{"compound": "KMnPdBr5", "space_group": "P21/m", "method": "r2SCAN+U+rVV10", "volume [Å³/atom]": 29}
{"compound": "Na3As-type Rb3Sb", "method": "r2SCAN+rVV10", "volume [Å³/atom]": 48}
{"compound": "orthorhombic RbB2F7", "space_group": "Imm2", "method": "r2SCAN0", "volume [Å³/atom]": 17}
{"compound": "monoclinic KFeCrO4", "space_group": "Cc", "method": "r2SCAN+U", "volume [Å³/atom]": 16}
{"compound": "monoclinic CsFeSe2", "space_group": "C2/c", "method": "r2SCAN+rVV10", "volume [Å³/atom]": 32}
{"compound": "monoclinic Mn2CrF6", "space_group": "P2_1/c", "method": "r2SCAN+U", "volume [Å³/atom]": 13}
{"compound": "monoclinic BAsO3", "space_group": "Pc", "method": "r2SCAN", "volume [Å³/atom]": 14}
{"compound": "tetragonal KMnCrSe2", "space_group": "P4_2/mmc", "method": "r2SCAN", "volume [Å³/atom]": 24}
{"compound": "triclinic Fe3V2O8", "space_group": "P-1", "method": "r2SCAN+U", "volume [Å³/atom]": 11}
{"compound": "orthorhombic LaZrO2N", "space_group": "Pnma", "method": "PBE", "volume [Å³/atom]": 14}
{"compound": "monoclinic NaOH", "space_group": "C2/c", "measured": "NaOH (P21/m): volume 10.98 Å³/atom (diffraction)", "method": "PBE", "volume [Å³/atom]": 11}
{"compound": "trigonal Ge", "space_group": "P-3m1", "measured": "Ge (Fd-3m): volume 22.64 Å³/atom (298 K, diffraction)", "method": "r2SCAN", "volume [Å³/atom]": 23}
{"compound": "orthorhombic V5Co2B12", "space_group": "Immm", "method": "r2SCAN", "volume [Å³/atom]": 8}
{"compound": "monoclinic Ba2BiF", "space_group": "P2_1/c", "method": "r2SCAN", "volume [Å³/atom]": 36}
{"compound": "trigonal SrAlPbH", "space_group": "P-3m1", "method": "r2SCANh", "volume [Å³/atom]": 23}
{"compound": "orthorhombic MnTe2", "space_group": "Pnnm", "measured": "MnTe2 (Pa-3): volume 27.89 Å³/atom (diffraction)", "method": "r2SCAN+rVV10", "volume [Å³/atom]": 28}
{"compound": "tetragonal Li2AgAuO4", "space_group": "P4_2/mnm", "method": "r2SCAN", "volume [Å³/atom]": 12}
{"compound": "tetragonal Sr4Mn3O9", "space_group": "I4mm", "method": "r2SCAN+U", "volume [Å³/atom]": 13}
{"compound": "hexagonal TaVBe4", "space_group": "P-6m2", "method": "r2SCAN", "volume [Å³/atom]": 11}
{"compound": "In2Se3", "space_group": "R3m", "measured": "volume 27.25 Å³/atom (diffraction)", "method": "r2SCAN", "volume [Å³/atom]": 28}
{"compound": "cubic Cs19K5Sn24", "space_group": "F-43m", "method": "r2SCAN", "volume [Å³/atom]": 54}
{"compound": "hexagonal LiAuSn", "space_group": "P6_3/mmc", "measured": "volume 19.01 Å³/atom (diffraction)", "method": "r2SCAN", "volume [Å³/atom]": 19}
{"compound": "tetragonal NiRu2B2", "space_group": "P4/mbm", "method": "r2SCAN", "volume [Å³/atom]": 10}
{"compound": "hexagonal Co6PdPt", "space_group": "P-6m2", "method": "r2SCAN", "volume [Å³/atom]": 12}